Calculated properties

CNNb₂Ti₂ (space group Pm) was studied in DFT-HSE06, where its computed band gap equals 0.00 eV.
ordered Cd₀.₅Zn₀.₅SnBi₂ (space group I-4) (external pressure of 4.5 GPa) was studied in DFT-HSE06, where its computed band gap equals 0.00 eV.
lanthanum trialuminide (space group Pmmn) was studied in rev-vdW-DF2, where its computed band gap equals 0.00 eV.
MgLaY (space group I4mm) was studied in DFT (LDA), where its computed band gap equals 0.00 eV.
intermetallic VAu₃Cu₂ (space group P4/mmm) was studied in HISS+SOC (remark: not the ground state; doubtful), where its computed band gap equals 0.00 eV.
Within DFT-PBEsol, Sc₂Ni₂Te (scandium nickel telluride) (space group P-6m2) is found to have a computed band gap of 0.00 eV.
Within PBEsol+DMFT, intermetallic ScRhIn₅ (space group P4/mmm) is found to have a computed band gap of 0.00 eV.
Within DFT (LDA), Sb₂Se₂Te (space group R-3m) (uniaxial strain ε = -3% along [0001]) is found to have a computed band gap of 0.00 eV.
Within DFT (LDA), Ba₂I₂MgS₂ (space group I4/mmm) is found to have a computed band gap of 2.13 eV.
Measurements on LaGaO3 (Pnma) find a band gap of 4.4 eV. rhombohedral lanthanum gallate (space group R-3c) was studied in TPSSh, where its computed band gap equals 4.88 eV.
Ba₂CuNiO₄ (barium copper nickel oxide) (space group C2/m) (ε_biax = -1% in the (001) plane) was studied in DFT-HSE06, where its computed band gap equals 2.95 eV.
GaAl2P3 (space group C222) was studied in WC, where its computed band gap equals 1.49 eV.
In the lab, unstrained CuO2Sr (Cmcm) shows a band gap of 1.42 eV (single crystal, 300 K, polarized absorption). orthorhombic CuO₂Sr (ε_biax = -3% in the (010) plane) was studied in DFT (LDA) (remark: doubtful: a missing or small moment may come from starting with too little spin, or none), where its computed band gap equals 0.00 eV.
intermetallic PtPdAgAl (space group P4mm) was studied in DFT-HSE06, where its computed band gap equals 0.00 eV.
Within DFT-HSE06, AsBiSr₂Zn (space group P2₁/m) is found to have a computed band gap of 0.66 eV.
Ag₄CuGaAs (silver copper gallium arsenide) (space group P4/mmm) (using the Pd₄CuGaAs cell parameters) was studied in HISS+SOC, where its computed band gap equals 0.00 eV.